First-principles data

- Co₄MnTi (No. 216): BLYP near-Fermi-level density of states (DOS, window half-width ≈ 0.4 eV) 1.192 states/eV per atom, spin polarization near the Fermi level -38.28 %, largest single-site spin moment (m_max) 3.299 μ_B
- WK₃S₄ (No. 217), (001) surface, t_film = 15.2 Å: DFT-HSE06 vacuum work function 3.07 eV
- GaZn₂CuY₄ (No. 166): MACE-MPA-0 (machine-learned potential) lowest optical phonon frequency at Γ (imaginary shown as negative) 64.01 cm^-1
- CaBi2O4 (R-3m), sheet, 2 layers: rev-vdW-DF2 m_e* 1.36 mₑ
- FeLuNO (No. 123): vdW-DF magnetic moment 0.95 Bohr magnetons per atom
- In₂Sc₂Y₃N₇ (No. 44), neutral N vacancy (site 2 of 7), supercell size: 28 atoms, reference: pure elements: MACE-MPA-0+D3(BJ) (machine-learned potential) E_f 2.41 eV
- CsPbSe3 (P-1): PET-OMAD-S (machine-learned potential) Debye characteristic temperature from elastic data 112.5 K
- MnS2 (R-3m): DFT (LDA) near-Fermi-level density of states (DOS, window half-width ≈ 0.2 eV) 0.580 states/eV per atom, spin polarization near the Fermi level -15.55 %, largest single-site spin moment (m_max) 2.735 μ_B; vs measured: MnS2 (Pa-3): ordered moment 5 μB (for Mn, 4.2 K)
- GaFrSSe (No. 2), (100) surface, t_film = 16.6 Å: DFT-PBEsol electron affinity (EA) 2.91 eV
- NbWV2S5Te3 (Pm): r2SCAN+D3(BJ) heat of formation -0.79 eV atom⁻¹
- InRh₄Hf₃ (No. 166): DFT-HSE06 near-Fermi-level density of states (DOS, window half-width ≈ 0.4 eV) 0.507 states/eV per atom
- scheelite-type YVO4 (I41/a): DD-r2SCANH calculated largest gap near E_F 5.136 eV, calculated E_LUMO − E_HOMO 5.136 eV; vs measured: YVO4 (zircon, I41/amd): band gap 3.8 eV (single crystal, optical absorption and reflectance)
- Al₂VTi₃C₂ (No. 164), Ta replacing Ti (site 3 of 3), doped with 16.7% tantalum: DFT-r2SCAN a 3.010 angstrom, cell length c 27.22 angstrom, mean distance between the dopant and its 3 nearest neighbours 2.170 angstrom, change in cell volume per atom 0.507 %
- Sn₂Au (No. 15), Al replacing Sn, substitution level 1/16: DFT-PBEsol near-Fermi-level density of states (DOS, window half-width ≈ 0.4 eV) 0.422 states/eV per atom
- Y5Ni2Bi (Fmmm): DFT-r2SCAN near-Fermi-level density of states (DOS, window half-width ≈ 0.4 eV) 0.939 states/eV per atom
- AlAu₂Sc (No. 225), (110) surface, t_film = 9.2 Å: DFT-r2SCAN surface energy 1.20 J/m^2
- AuKBr₆ (No. 2), neutral Br vacancy (3-fold site), 32-atom simulation cell: DFT-PBEsol cell spin magnetic moment 1 μ_B, largest single-site spin moment (m_max) 0.296 μ_B
- Au₃Sr (No. 166): TM (remark: doubtful: it includes the strain energy of another functional's geometry) heat of formation -0.38 eV atom⁻¹
- ordered Cd₀.₇₅Zn₀.₂₅S₀.₂₅Te₀.₇₅ (No. 160): DFT-HSE06 calculated largest gap near E_F 1.137 eV, calculated E_LUMO − E_HOMO 1.137 eV
- In₇Ni₃ (No. 229): DFT-r2SCAN near-Fermi-level density of states (DOS, window half-width ≈ 0.4 eV) 0.275 states/eV per atom
- PdPt₁₄W (No. 123): rev-vdW-DF2 near-Fermi-level density of states (DOS, window half-width ≈ 0.4 eV) 1.205 states/eV per atom
- Co6BGe2 (P-62m): DFT-PBEsol heat of formation -0.20 eV atom⁻¹
- AlIr₂HfSr (No. 119), neutral Ir vacancy, supercell size: 25 atoms, reference: pure elements: DFT-r2SCAN E_f 2.87 eV
- GaZn₃La₄ (No. 166): DFT-r2SCAN near-Fermi-level density of states (DOS, window half-width ≈ 0.2 eV) 1.051 states/eV per atom